First-principles data

Fe$_3$GaO$_6$ [R3]; MACE-MPA-0 (machine-learned potential); average volume per atom 11 Å^3/atom
AlBN$_2$ [P-6m2]; r²SCAN+rVV10; average volume per atom 11 Å^3/atom
orthorhombic SiS2 [Ibam]; PET-MAD-S 1.6+D3(BJ) (machine-learned potential); average volume per atom 25 Å^3/atom [measured: volume 24.96 Å³/atom (diffraction)]
TiVSi4 [F222], +1% biaxial strain in the (100) plane; r2SCAN; average volume per atom 13 Å^3/atom
ordered Ba$_{0.5}$Sr$_{0.5}$ZrO$_3$ [Pmm2]; MACE-MPA-0 (machine-learned potential); average volume per atom 15 Å^3/atom
Sc2Ge2Te5 [P-3m1]; rev-vdW-DF2; average volume per atom 29 Å^3/atom
Si$_4$C [Cm], +1% biaxial strain in the (0001) plane; PBEsol; average volume per atom 16 Å^3/atom
Ta2AsP [Imm2], -1% biaxial strain in the (001) plane; rSCAN; average volume per atom 16 Å^3/atom
beryllium telluride (BeTe) [F-43m]; revPBE; average volume per atom 23 Å^3/atom
WMoS3Se [Cm], +1.5% biaxial strain in the (100) plane; GFN1-xTB (tight binding) (remark: doubtful: it relaxed to a cell whose proportions differ from the given one's by over 8%); average volume per atom 18 Å^3/atom
FeCo$_2$Pt [Cm]; SevenNet-l3i5 (machine-learned potential); average volume per atom 12 Å^3/atom
NaYbSe$_2$ [R-3m]; PBEsol; average volume per atom 24 Å^3/atom [measured: volume 24.67 Å³/atom (298 K, diffraction)]
CuAu-ordered AlGaN2 [P-4m2], -2% biaxial strain in the (001) plane; PET-MAD-S 1.6+D3(BJ) (machine-learned potential); average volume per atom 11 Å^3/atom
potassium pentafluoromanganate(III) (K$_2$MnF$_5$) [C2/m]; PBE+U; average volume per atom 16 Å^3/atom
rutile HfO2 [P42/mnm]; PBE; average volume per atom 13 Å^3/atom [measured: HfO2 (P21/c): volume 11.53 Å³/atom (diffraction)]
CsKPdF$_6$ [F-43m]; LDA; average volume per atom 16 Å^3/atom